DFT results

Within DFT (PBE), InY<sub>3</sub>N<sub>4</sub> [C2/m, monoclinic] is found to have a calculated smallest direct gap of 1.426 eV. TaK<sub>2</sub>SbO<sub>6</sub> [P4/mmm, tetragonal] was studied in DFT-LDA, where its calculated smallest direct gap equals 1.636 eV. Within HSEsol, zinc-blende InAs [F-43m] (+2% uniaxial strain along [111]) is found to have a calculated smallest direct gap of 0.238 eV. Measurements on unstrained InAs (sphalerite, F-43m) find a band gap of 0.36 eV (at Γ). GaScN<sub>2</sub> [P3m1, trigonal] was studied in PBE0, where its calculated smallest direct gap equals 4.114 eV. TiGeO<sub>4</sub> [Cmmm, orthorhombic] (at the lattice parameters of HfGeO<sub>4</sub>) was studied in HSE03, where its calculated smallest direct gap equals 2.269 eV. SnHfO<sub>4</sub> [Cmmm, orthorhombic] was studied in DFT (PBEsol), where its calculated smallest direct gap equals 2.038 eV. Within PBEsol+D3(BJ), Rb<sub>2</sub>Se<sub>5</sub> [P2<sub>1</sub>2<sub>1</sub>2<sub>1</sub>, orthorhombic] is found to have a calculated smallest direct gap of 1.051 eV. Within DFT (PBE), Sn<sub>2</sub>LaKO<sub>6</sub> [P4/mmm, tetragonal] is found to have a calculated smallest direct gap of 1.814 eV. TiSi<sub>3</sub>O<sub>8</sub> [Cmmm, orthorhombic] was studied in r2SCANh, where its calculated smallest direct gap equals 3.198 eV. GaScAu<sub>2</sub>Se<sub>4</sub> [P-3m1, trigonal] was studied in r2SCAN+D3(BJ), where its calculated smallest direct gap equals 0.428 eV. AlScN<sub>2</sub> [P4/mmm, tetragonal] (at 3 GPa) was studied in GW (G₀W₀@PBE), where its calculated smallest direct gap equals 1.728 eV. Within GW (G₀W₀@PBE), Sn<sub>2</sub>Ge<sub>2</sub>SeTe<sub>3</sub> [Pm, monoclinic] is found to have a calculated smallest direct gap of 0.759 eV. Within HSE06@PBE, ZnF2 [Pbcn] is found to have a calculated smallest direct gap of 6.185 eV. In the lab, ZnF2 (P42/mnm) shows a band gap of 7.0 eV. Within GW (G₀W₀@PBE), AlBN<sub>2</sub> [P-6m2, hexagonal] (at 1.5 GPa) is found to have a calculated smallest direct gap of 3.493 eV. Within HSE06@PBE, Ge<sub>2</sub>OF<sub>2</sub> [C2/m, monoclinic] (-1.5% biaxial strain parallel to (001), zero out-of-plane strain) is found to have a calculated smallest direct gap of 4.238 eV. Within HSE06 hybrid DFT, TiSnBa<sub>2</sub>O<sub>6</sub> [P4/mmm, tetragonal] (at 8 GPa) is found to have a calculated smallest direct gap of 4.418 eV. Within DFT (PBEsol), SnMg<sub>2</sub>GeO<sub>6</sub> [R3, rhombohedral] (+1% isotropic strain within the (11-20) plane) is found to have a calculated smallest direct gap of 2.270 eV. PbCsBr<sub>3</sub> [Pm-3m, cubic] (at the lattice parameters of CsPbI<sub>3</sub>) was studied in LAK, where its calculated smallest direct gap equals 2.773 eV. KNbO3 [P4mm] (+2.4% uniaxial strain along [100]) was studied in HSE06 hybrid DFT, where its calculated smallest direct gap equals 3.651 eV. NbLuPb<sub>2</sub>O<sub>6</sub> [Fm-3m, cubic] was studied in DFT (PBE), where its calculated smallest direct gap equals 2.443 eV. α-cristobalite GeO<sub>2</sub> [P4<sub>1</sub>2<sub>1</sub>2, tetragonal] was studied in DFT (PBE), where its calculated smallest direct gap equals 3.118 eV. As measured, GeO2 (rutile, P42/mnm) has a band gap of 4.68 eV. Hf<sub>3</sub>Zr<sub>3</sub>N<sub>8</sub> [Imm2, orthorhombic] was studied in HSE06 hybrid DFT, where its calculated smallest direct gap equals 1.922 eV. Within GW (G₀W₀@PBE), SeS<sub>2</sub> [C2, monoclinic] (+2% isotropic strain within the (010) plane) is found to have a calculated smallest direct gap of 2.072 eV. BN [P-6m2] (at 2 GPa) was studied in HSE06@PBE, where its calculated smallest direct gap equals 5.758 eV. In experiments on BN (hexagonal (layered), P63/mmc), the smallest direct gap is 6.42 eV (film, 300 K, photocurrent excitation spectroscopy). Within HSE06@PBE, K<sub>3</sub>NaS<sub>2</sub> [Fd-3m, cubic] is found to have a calculated smallest direct gap of 2.832 eV. Within HSE06@PBE, CdYCsSe<sub>3</sub> [Cmcm, orthorhombic] (+2% biaxial strain parallel to (010), zero out-of-plane strain) is found to have a calculated smallest direct gap of 2.926 eV. When CdYCsSe3 (Cmcm) is measured, the optical gap is 2.54 eV (for light along the 11.1 Å axis, at an unstated temperature, by optical absorption, on a single crystal). GeZrO<sub>3</sub> [Amm2, orthorhombic] was studied in DFT (PBEsol), where its calculated smallest direct gap equals 2.964 eV. Hg<sub>4</sub>PbSe<sub>5</sub> [Imm2, orthorhombic] was studied in HSE06@PBE, where its calculated smallest direct gap equals 1.258 eV. Within DFT (PBE), Li2TaSbO6 [R3] is found to have a calculated smallest direct gap of 3.358 eV. Within GW (G₀W₀@PBE), BaTiO3 [Amm2] (at 10 GPa) is found to have a calculated smallest direct gap of 3.283 eV. Experiment gives BaTiO3 (P4mm) at ambient pressure a smallest direct gap of 3.05 eV (298 K, optical absorption). GaInSc<sub>2</sub>O<sub>6</sub> [Cm, monoclinic] was studied in r2SCAN meta-GGA, where its calculated smallest direct gap equals 3.738 eV. Within DFT-LDA, GeBi<sub>4</sub>Te<sub>7</sub> [P-3m1, trigonal] (at 2 GPa) is found to have a calculated smallest direct gap of 0.354 eV. Experimentally, GeBi4Te7 (P-3m1) at ambient pressure has a band gap of 0.21 eV (powder, temperature dependence of resistivity in the intrinsic region).